Calculated properties

MACE-MPA-0 (machine-learned potential) gives monoclinic InSc2LuYN5 in C2 an atomic volume of 13 Å³ per atom. DFT-r2SCAN gives V2WPd12 in I4/m an atomic volume of 15 Å³ per atom. DFT-PBEsol gives ScFe4Si2 in P42/mnm an atomic volume of 12 Å³ per atom. DFT-PBEsol gives orthorhombic AlCo5Ni6 in Immm an atomic volume of 11 Å³ per atom. DFT-r2SCAN gives monoclinic BiSc3Se6 in P21/m an atomic volume of 24 Å³ per atom. DFT-r2SCAN gives Ba2HfS2Se2 in I4/mmm an atomic volume of 29 Å³ per atom. DFT-r2SCAN gives BaNiO2 in Cmcm an atomic volume of 16 Å³ per atom. Experiment gives BaNiO2 (Cmcm) a volume of 15.66 Å³/atom (diffraction). DFT-PBEsol predicts that monoclinic Rh4Ru in C2/m has an atomic volume of 13 Å³ per atom. DFT-HSE06 gives tetragonal Co2EuSi2 in I4/mmm an atomic volume of 16 Å³ per atom. DFT-PBEsol gives tetragonal GaCd2CuS4 in I-42m an atomic volume of 21 Å³ per atom. DFT-r2SCAN predicts that TaMnNi6 in P4/mmm has an atomic volume of 12 Å³ per atom. PET-OMat-S (machine-learned potential) gives trigonal Pr2O2S in P-3m1 an atomic volume of 19 Å³ per atom. DFT-PBEsol gives tetragonal Al3Pd2Co in P4/mmm an atomic volume of 13 Å³ per atom. DFT-r2SCAN predicts that monoclinic AlScGaN2P in Cm has an atomic volume of 15 Å³ per atom. DFT-PBEsol predicts that tetragonal Ag8Pd in I4/mmm has an atomic volume of 16 Å³ per atom. HSE06+D3 predicts that monoclinic HBiSe2O6 in Cc has an atomic volume of 15 Å³ per atom. DFT-r2SCAN gives monoclinic InPdPt in C2/m an atomic volume of 17 Å³ per atom. DFT-PBEsol gives rhombohedral Tl2YRbI6 in R3 an atomic volume of 46 Å³ per atom. DFT-PBEsol gives tetragonal Au2NiMo in P4mm an atomic volume of 15 Å³ per atom. DFT-r2SCAN gives rhombohedral Cs4STe in R-3m an atomic volume of 53 Å³ per atom. DFT-r2SCAN predicts that rhombohedral WMoPbK2O8 in R3m has an atomic volume of 17 Å³ per atom. r2SCAN+D3(BJ) gives Heusler AlCu2Ti an atomic volume of 13 Å³ per atom. Measurements on it find a volume of 13.66 Å³/atom (diffraction). DFT-HSE06 predicts that monoclinic wolframite NbScO4 has an atomic volume of 12 Å³ per atom. DFT-r2SCAN gives Ta8Cd2C4AsP in Imm2 an atomic volume of 15 Å³ per atom.